First-principles data

Within PET-MAD-S 1.6 (machine-learned potential), Pt2AuCu (P63/mmc) is found to have a bulk modulus of 196 GPa.
Within LDA, the (110) surface of Ag4SbSe4 (C2/m) (14.7 Å film) is found to have a work function of 5.46 eV.
Within LDA, a neutral vacancy on the In sublattice (V_{In}) in monoclinic GaInScN3 (No. 9) (36-atom cell, chemical potentials of the pure elements) (remark: doubtful: it includes the strain energy of another functional's geometry) is found to have a defect formation energy of 6.93 eV.
Within HSE, the (010) surface plane of orthorhombic Al2GaIn2As5 (No. 44) (d_slab = 8.3 Å) is found to have a calculated band gap of 1.63 eV.
Bi substituting for Hf (site 1 of 2) in Hf2ZrTaS8 (P2/m) (1 in 4) was studied in r2SCAN+D3(BJ)+SOC, where its density of states within about 0.4 eV of the Fermi level equals 0.319 states/eV per atom.
Within HSE, the (001) surface of LaRhBN (P4/nmm) (14.9 Å film) is found to have a work function of 1.69 eV.
A thin (101)-oriented layer of Nb2Ta5 (film thickness ~10 Å, {710}-oriented with respect to the parent cubic axes) was studied in r²SCAN, where its work function equals 3.72 eV.
Within MS-B86bl, Lu substituting for Cd in Cu2CdGeTe4 (I-42m) (1 in 4) (remark: doubtful: it includes the strain energy of another functional's geometry) is found to have a substitution energy of -0.94 eV.
Within PET-OMAD-S (machine-learned potential), orthorhombic PdPtSi (No. 38) is found to have a bulk modulus of 210 GPa.
The (100) surface plane of tetragonal Ni2HfB2 (No. 139) (d_slab = 5.1 Å) was studied in HSE, where its calculated band gap equals 0.00 eV.
CsRb2Ag3As2 (R-3m) was studied in r²SCAN, where its lattice constant a equals 6.235 Å and its lattice constant c equals 22.00 Å.
Within MS-B86bl, a thin (110)-oriented layer of SnPtSc2 (≈9-Å-thick layer with the outermost Sc substituted by Hf, indices in the ordered crystal's lattice basis) is found to have a density of states within about 0.2 eV of the Fermi level of 0.928 states/eV per atom.
Within optB86b-vdW, a neutral vacancy on the Sb sublattice (V_{Sb}) (site 2 of 3) in triclinic InSb3S2Te4 (No. 1) (30-atom cell, chemical potentials of the pure elements) (remark: doubtful: it includes the strain energy of another functional's geometry) is found to have a defect formation energy of 1.77 eV.
Within Stillinger-Weber (force field), monoclinic Zn2Cd2Te3S (No. 8) is found to have a transverse speed of sound in a polycrystal of 2.061 km/s and an elastic Debye temperature of 224.6 K.
Within r²SCAN, the (10-10) surface plane of hexagonal NiCo5 (No. 189) (d_slab = 11.1 Å) is found to have a net moment of 1.67 μB/atom.
Within MS-PBEl, I incorporated on the Se sublattice (I_{Se}) (next to 4 Ca) in orthorhombic MgCa2BaSe4 (No. 63) (1 of 16 replaced) (remark: doubtful: it includes the strain energy of another functional's geometry) is found to have a substitution energy of 1.56 eV.
The (010) surface plane of monoclinic Al6CuNiPt2 (No. 8) (d_slab = 8.3 Å) was studied in r²SCAN, where its surface energy equals 1.55 J/m2.
Within DD-r2SCANH, Al incorporated on the Sc sublattice (Al_{Sc}) in monoclinic scandium niobate (ScNbO4) (No. 12) (1 of 6 replaced) is found to have a calculated widest gap near the Fermi level of 5.912 eV and a calculated gap between filled and empty levels of 5.912 eV. Measurements on undoped ScNbO4 (monoclinic wolframite-type, P2/c) find a band gap of 4.8 eV (powder, UV-vis diffuse reflectance).
Within HISS, neutral Ar at an interstitial site (Ar_{i}) in tetragonal AgAuCa6 (No. 139) (32 atoms per supercell) is found to have a density of states within about 0.4 eV of the Fermi level of 0.665 states/eV per atom.
Ga3Al2As2Sb3 (I-4m2) was studied in r²SCAN, where its energy of formation equals -0.32 eV/atom.
A neutral S vacancy (site 2 of 2) in Cd2SSe (Cm) (32-atom cell) was studied in DD-PBE0, where its calculated widest gap near the Fermi level equals 2.101 eV and its calculated gap between filled and empty levels equals 2.101 eV.
A neutral Sr antisite on the Zn site (Sr_{Zn}) (4-fold site) in tetragonal SnZn3Sr2Ge4 (No. 115) (30 atoms per supercell) was studied in r2SCAN+rVV10+SOC, where its density of states within about 0.4 eV of the Fermi level equals 0.249 states/eV per atom.
The (11-20) surface plane of hexagonal CuRh3 (No. 187) (d_slab = 5.3 Å) was studied in HSE12 (remark: doubtful: it includes the strain energy of another functional's geometry), where its surface energy equals 2.25 J/m2.
Ni incorporated on the Al sublattice (Ni_{Al}) in L21 AlCu2Ti (1 of 8 replaced) was studied in r²SCAN, where its lattice constant a equals 5.957 Å, its mean distance from the doped site to its 8 nearest neighbours equals 2.571 Å and its change in volume per atom equals -1.164 %.